Calculated properties

[PBEsol] AlSb (aluminium antimonide), (110) surface, 8.7 Å thick: IP = 4.89 eV; vs experiment: ionisation energy 5.22 eV ((110) face)
[PET-MAD-S 1.6 (machine-learned potential)] intermetallic IrCuAl4 (#97): G_VRH = 31.50 GPa, polycrystalline Young's modulus (Hill) = 87.14 GPa, C11 = 163.3 GPa, C12 = 137.5 GPa, C13 = 71.77 GPa, C33 = 228.0 GPa
[LDA+U] FeTeS (Pmn21), (100) surface, 3.6 Å film (remark: doubtful: it includes the strain energy of another functional's geometry): specific surface energy = 1.16 J/m2
[r²SCAN+D3(BJ)] BiSbSe2Te (#160), ultrathin sheet, 2-layer: electron affinity = 4.67 eV
[PET-OMAD-S (machine-learned potential)] Mg3CTe (#221), H_i^{0}, 35-atom simulation cell, with respect to the elemental phases: formation energy E_f = -0.03 eV
[LDA] intermetallic CoAl6 (#71), (001) surface, 9.8 Å thick: vacuum work function = 4.08 eV
[RPBE+D3] 4H-stannic selenide (#186), ultrathin sheet, 2-layer: energy of cleavage = 0.28 J/m2
[PET-MAD-S 1.6+D3(BJ) (machine-learned potential)] ZnCd3Cl6Br2 (#156) (remark: doubtful: the cell and its end members may not have kept one structure): enthalpy of mixing ΔH_mix from the P3m1 end members Cd2Cl3Br and Zn2Cl3Br = 11.41 meV/atom
[PBEsol] VCoCr2Cl12 (vanadium cobalt chromium chloride), ultrathin sheet: maximum spin magnetic moment on a single atom = 2.826 μ_B
[r²SCAN+D3(BJ)] InGaPAs (#160), (11-20) surface, 12.4 Å thick: electron affinity = 3.92 eV
[PBE+D3(BJ)] In2SeS (#156), ultrathin sheet, 3-layer (remark: doubtful): electron affinity = 4.83 eV
[rev-vdW-DF2] NbW2ReS8 (No. 25), neutral rhenium on the sulfur site (site 3 of 4), 24-atom cell, chemical potentials of the pure elements: formation energy E_f = 5.62 eV
[LDA] B20 nickel monosilicide (#198), (001) surface, 8.9 Å thick: vacuum work function = 4.82 eV; vs experiment: NiSi (Pnma): work function 4.84 eV (approximate value)
[HSEsol] BiSbO4 (bismuth antimonate) (#65): calculated bandgap = 1.81 eV
[HSE06@PBE] Ga6P5As (#156): calculated largest spacing between adjacent energy levels near the Fermi level = 2.014 eV, calculated occupied-unoccupied gap = 2.014 eV
[PBE+D3(BJ)] Hg2Sb2Te5 (#164), F_i^{0}, 36-atom host supercell: near-Fermi-level density of states (DOS, window half-width ≈ 0.4 eV) = 0.343 states/eV per atom
[PBEsol] Ti2NbTa2C5 (titanium niobium tantalum carbide) (#160): near-Fermi-level density of states (DOS, window half-width ≈ 0.4 eV) = 0.307 states/eV per atom
[SCAN] pyrite-type CdS2, (001) surface, 15.7 Å thick: IP = 5.22 eV
[r2SCAN] intermetallic Co3Cu2 (#71), (001) surface, 19.0 Å thick (remark: doubtful: it includes the strain energy of another functional's geometry): specific surface energy = 1.92 J/m2
[PBEsol] intermetallic ZnAl2 (#164): near-Fermi-level density of states (DOS, window half-width ≈ 0.4 eV) = 0.380 states/eV per atom
[SCAN] NbWS2Se2 (P-6m2), Ta substituting for Nb, 1 in 4: near-Fermi-level density of states (DOS, window half-width ≈ 0.4 eV) = 0.361 states/eV per atom
[SevenNet-0 (machine-learned potential)] intermetallic Fe3Co4Ni5 (#6): compression modulus = 147 GPa
[r2SCAN] intermetallic CoCu2Ti (#99) (remark: doubtful): near-Fermi-level density of states (DOS, window half-width ≈ 0.2 eV) = 0.520 states/eV per atom
[PBEsol] rock-salt RbF (Fm-3m), (001) surface, 8.4 Å film: calculated bandgap = 4.98 eV; vs experiment: bulk RbF (Fm-3m): band gap 10.3 eV
[PBEsol] quartz (silicon(IV) oxide) (#152), Ga_Si, on 1 of 9 sublattice sites: substitution energy E_sub = 5.76 eV
[PBE+D2] NbMoS2Se2 (#187), Nb_Mo^{0}, 24-atom simulation cell, with respect to the elemental phases (remark: doubtful: it includes the strain energy of another functional's geometry): formation energy E_f = -0.30 eV
[PBE] Ca2N (calcium subnitride) (#166): atomic volume = 24.2 A^3/atom; vs experiment: volume 24.02 Å³/atom (298 K, diffraction)
[PBE+D3(BJ)] MgCdSeS (Cm) (remark: doubtful: it includes the strain energy of another functional's geometry): enthalpy of mixing ΔH_mix from the P3m1 end members MgCdS2 and MgCdSe2 = 6.237 meV/atom
[PBEsol] intermetallic Nb3W5 (#229): ω_max(Γ) of the simulation cell = 264.2 cm^-1, mixing energy relative to Nb and W in the Im-3m structure = -56.30 meV/atom, Poisson's ratio νH in the Hill approximation = 0.315, longitudinal sound velocity vl (polycrystalline) = 5.233 km/s, shear sound speed (polycrystalline) = 2.719 km/s, elastic-constant Debye temperature TD = 357.5 K
[PW91] InAsCrO6 (#149): magnetic moment = 0.22 μB/atom
[PET-OMAD-S+D3(BJ) (machine-learned potential)] Hf2Zr2Se5S3, ultrathin sheet: E_mix (reference: HfZrSe4 and HfZrS4 sheets of the same type) = 0.008 meV/atom
[PET-OMAD-S (machine-learned potential)] intermetallic LiPt6Pd (#123), B_i^{0}, 32-atom simulation cell, with respect to the elemental phases: formation energy E_f = -0.28 eV